Computed values

formula; symmetry; case; theory; remark; result; experiment
MgCd2STe2; P3m1; (11-20) surface, 11.0 Å film; HSEsol; -; calculated VBM–CBM gap 2.23 eV; -
Rh4MgSr; F-43m, #216; Cu substitutional on Rh, x_Cu = 6.25%; HSE; doubtful: the average over energy may be far from the value at the Fermi level itself, and can even change the other way; density of states within about 0.4 eV of the Fermi energy 0.502 states/eV per atom; -
Cu2PtCo(1 1 0) surface; P4mm, #99; 3.8 Å thick layer; r²SCAN; -; surface energy σ 1.95 J/m2; -
ZrMg3; P63/mmc, #194; neutral Zr-site vacancy, Zr-rich environment, 24 atoms per supercell; BEEF-vdW; doubtful: it includes the strain energy of another functional's geometry; defect formation enthalpy ΔHf 0.99 eV; -
IrY2Si(0 1 0) surface; Amm2, #38; 4.1 Å thick layer; r²SCAN; -; vacuum work function 2.98 eV; -
Cu3K2CsSb2; R-3m, #166; neutral interstitial K, 32-atom host supercell; r²SCAN; -; maximum host-atom displacement Δr_max 1.264 Å; -
Pt5Se9Te; P3m1; neutral Se vacancy (site 2 of 9), 60-atom cell, from the pure elements; rVV10; -; defect formation enthalpy ΔHf 1.84 eV; -
Pd3C; P6322, #182; -; r²SCAN; -; bulk modulus B 193 GPa; -
InY4Se2S; I4/mmm, #139; -; GGA-PBEsol; -; "density of states within about 0.4 eV of the Fermi energy 0.308 states/eV per atom; G_VRH 43.09 GPa; isotropic Young's modulus in the Voigt–Reuss–Hill (VRH) scheme 109.0 GPa; C11 186.3 GPa; C12 22.62 GPa; C13 19.07 GPa"; -
YZn6Ga2; P4/mmm; Ca substituting for Y, 1 in 4; r²SCAN; -; density of states within about 0.4 eV of the Fermi energy 0.220 states/eV per atom; -
AlInP2; P-4m2, #115; -; HSE06@PBE; -; "calculated largest eigenvalue gap in the neighborhood of the Fermi level 2.259 eV; calculated highest occupied to lowest unoccupied eigenvalue gap 2.259 eV"; Al0.5In0.5P (alloy, F-43m): smallest direct gap 2.69 eV (film, 5 K)
ZnAgMg2Ba(1 0 0) surface; I4mm, #107; 9.1 Å thick layer; HISS; doubtful: it includes the strain energy of another functional's geometry; surface energy σ 0.63 J/m2; -
Al3Pt2La2Mg(0 1 0) surface; Cm, #8; 8.7 Å thick layer; HSE; doubtful: it includes the strain energy of another functional's geometry; surface energy σ 1.32 J/m2; -
KRbCl2(1 1 0) surface; Fm-3m, #225; 8.1 Å thick layer; HSE; -; surface energy σ 0.18 J/m2; -
Ti5ReMo2; Pmm2; -; HSEsol; -; "density of states within about 0.4 eV of the Fermi energy 0.896 states/eV per atom; alloy formation enthalpy from the Pmm2 parent compounds Ti5Mo3 and Ti5Re3 1.652 meV per atom"; -
Co2Rh(1 0 1) surface; P4/nmm, #129; 10.0 Å thick layer; HSE; -; "density of states within about 0.2 eV of the Fermi energy 0.368 states/eV per atom; spin polarisation near the Fermi level -34.87 %; largest on-site spin moment 2.347 μ_B"; -
SnPb4SSe4(1 0 0) surface; I4/m, #87; 19.1 Å thick layer; N12-SX; -; ionisation energy 4.54 eV; -
TiS2; I41/amd; P substituting for S, 1 in 32; GGA-PBEsol; -; calculated highest occupied to lowest unoccupied eigenvalue gap 0.000 eV; -
In3Se4(1 1 0) surface; C2/m, #12; 3.8 Å thick layer; GGA-PBEsol; doubtful: a missing or small moment may come from starting with too little spin, or none; vacuum work function 4.84 eV; -
Ni5Co(1 0 1) surface; P4/mmm, #123; 9.5 Å thick layer; GGA-PBEsol; -; magnetic moment 0.84 μB/atom; -
ZnCd4Se2Te3; R3m, #160; -; GGA-PBEsol; doubtful: the gap is so narrow that the bands may be inverted; orientationally averaged effective hole mass (harmonic average) 0.129 mₑ; -
Mo3W4Nb2; P-3m1, #164; neutral Nb-on-Mo antisite (next to 8 W), 36-atom host supercell; GGA-PBEsol; -; density of states within about 0.4 eV of the Fermi energy 0.485 states/eV per atom; -
Sn3CdO4; P21/m, #11; F substitutional on O (site 1 of 4), substitution level 1/16; rVV10; -; substitution energy E_sub -1.26 eV; -
La3Y2Au3; -; (001) film, about 11 Å thick (on the ordered crystal's own axes), with Sc for the outermost Y; GGA-PBEsol; -; calculated VBM–CBM gap 0.00 eV; -